Simulation summary

When AlCu [R-3m] (uniaxial strain ∥ [0001]: +2.4%, transverse dimensions constant) is calculated with EAM (force field) (remark: without LO-TO splitting), the maximum zone-center phonon frequency (no LO-TO splitting) is 297 1/cm.
When Mg2ZnO3 [C2/m] (-1% equibiaxial strain in (001)) is calculated with rigid-ion Morse (force field), the energy relative to the unstrained structure is 2.081 meV/atom and the ⟨σ∥⟩ (tension positive) is -3.626 GPa.
When face-centered cubic potassium is calculated with DFT-r2SCAN, the elastic stiffness constant C44 is 2.67 GPa.
When ThTi2O6 [C2/c] (+0.5% uniaxial strain along [010]) is calculated with r²SCAN+rVV10, the me* is 3.05 m₀.
We ran DFT-PBE on ordered Sn0.75Si0.25C [Amm2] (ordered, space group Imm2) and found that its density ρ is 6.051 g/cc, its avg. NN distance rNN is 2.042 Å, its cell length a is 3.469 Å, its b-axis length is 6.948 Å and its c lattice constant is 9.842 Å.
When Mo3Si5C8 [P3m1] (+0.75% equibiaxial strain in (0001)) is calculated with DFT-r2SCAN, the computed E_gap is 0.00 eV.
We ran DFT-r2SCAN on PbHfO3 [Amm2] (-1.2% biaxial strain in the (100) plane) and found that its cell length a is 4.140 Å, its b-axis length is 5.758 Å, its c lattice constant is 5.854 Å, its density ρ is 10.32 g/cc, its avg. NN distance rNN is 2.098 Å and its d_min(O–first shell) is 2.001 Å.
When Si5C3 [Cm] ((001) biaxial strain, ε∥ = -2.4%, ε⊥ = 0) is calculated with DFT-PBE, the density of states within about 0.2 eV of the Fermi energy is 0.114 states/eV per atom.
When cubic barium stannate (uniaxially strained by -1% along [001]) is calculated with DFT-PBE, the density ρ is 6.925 g/cc, the avg. NN distance rNN is 2.257 Å, the d_min(Sn–first shell) is 2.072 Å, the maximum first-shell bond length around tin is 2.097 Å and the strain averaged over the two transverse directions is 0.232 %. Experimentally, unstrained BaSnO3 (Pm-3m) has a density of 7.24 g/cm³.
We ran DFT-PBE on HfMoN2 [P-6m2] and found that its density of states within about 0.2 eV of the Fermi energy is 0.446 states/eV per atom and its mean magnitude of the group velocity on the Fermi surface is 4.749 10⁵ m/s.
We ran DFT-r2SCAN on ordered Ga0.8Al0.2P [I-4m2] (remark: without LO-TO splitting) and found that its maximum zone-center phonon frequency (no LO-TO splitting) is 465 1/cm.
When CdSnS2 [P4mm] (external pressure of 1 GPa) is calculated with DFT-HSE06, the computed E_gap is 0.00 eV.
When CuPt-ordered InP0.5As0.5 [R3m] (+3% equibiaxial strain in (0001)) is calculated with GFN1-xTB (tight binding), the min. optical phonon freq. at Γ (imag. as negative) is 32.60 1/cm.
When Na2AgSbO4 [P-6m2] is calculated with revPBE, the density of states within about 0.2 eV of the Fermi energy is 0.253 states/eV per atom.
When rock-salt terbium nitride is calculated with PET-OMat-S (machine-learned potential), the V/N is 15.1 Å³/atom. In the lab, it shows a volume of 15.01 Å³/atom (diffraction).
When Fe13Co3 [P4/mmm] (+1.5% equibiaxial strain in (001)) is calculated with DFT-PBE, the net spin moment is 2.37 μ_B/atom.
When Ba3Hf2TiO9 [P4/mmm] is calculated with DFT-PBEsol (remark: doubtful), the mh* (harmonic average over directions) is 1.197 m₀.
We ran PW91 on alpha-lithium metaborate (external pressure of 6 GPa) and found that its computed E_gap is 5.86 eV. Experiment gives LiBO2 (P21/c) at ambient pressure an optical gap of 7.56 eV (vacuum-UV transmission cutoff).
We ran HSE06@PBE on ordered Ga0.75Al0.25P [Cm] (-2% equibiaxial strain in (010)) and found that its computed E_gap is 1.93 eV.
We ran DFT-r2SCAN on SrSnPb2 [P4/mmm] (external pressure of 0.5 GPa) and found that its cell length a is 4.939 Å, its c lattice constant is 4.940 Å, its density ρ is 8.555 g/cc, its avg. NN distance rNN is 3.492 Å, its d_min(Pb–first shell) is 3.492 Å and its maximum first-shell bond length around lead is 3.493 Å.
We ran vdW-DF2 on CoCrGe2 [P21] and found that its density of states within about 0.2 eV of the Fermi energy is 0.698 states/eV per atom, its spin polarisation near the Fermi level is -10.82 % and its largest on-site spin moment is 0.959 Bohr magnetons.
When TiSi4C5 [R3m] (-2% equibiaxial strain in (0001)) is calculated with GFN1-xTB (tight binding), the me* is 1.84 m₀.
When K3BiO3 [P213] (-0.75% equibiaxial strain in (111)) is calculated with DFT-PBEsol, the cell length a is 8.322 Å, the density ρ is 4.315 g/cc, the avg. NN distance rNN is 2.326 Å, the d_min(O–first shell) is 2.063 Å, the maximum first-shell bond length around oxygen is 2.065 Å and the out-of-plane strain normal to (111) is 0.602 %.
We ran PET-MAD-S 1.6 (machine-learned potential) on TiTa2Nb3N6 [P3m1] (-1.6% equibiaxial strain in (0001)) and found that its V/N is 10.4 Å³/atom.
When rock-salt CdS [Fm-3m] is calculated with DFT (LDA), the ΔEf is -0.60 eV per atom. In experiments on CdS (greenockite, P63mc), the formation enthalpy is -161.9 kJ/mol, or -0.839 eV/atom (298.15 K).
We ran DFT-PBE on GaAlNAs [P3m1] (+1.6% biaxial strain in the (0001) plane) and found that its computed E_gap is 0.00 eV.
We ran DFT-HSE06 on ordered Cd0.5Hg0.5Te [P3m1] (external pressure of 4 GPa) and found that its computed direct band gap is 0.604 eV.
We ran LAK on ordered LaSc0.5Al0.5N2 [R3m] and found that its computed E_gap is 0.65 eV.
We ran DFT-r2SCAN on Sr2RuNbO6 [C2/m] (uniaxially strained by +2% along [010]) and found that its net spin moment is 0.10 μ_B/atom.
We ran DFT-r2SCAN on In4Al4P4Sb3As [R3m] (+1% biaxial strain in the (0001) plane) and found that its V/N is 27.0 Å³/atom.
When In3AlO6 [Cm] is calculated with DFT-PBE, the mh* (harmonic average over directions) is 1.555 m₀.
When ordered ScGa0.5Al0.5O3 [R3] (-3% equibiaxial strain in (0001)) is calculated with MACE-MPA-0 (machine-learned potential), the V/N is 10.2 Å³/atom.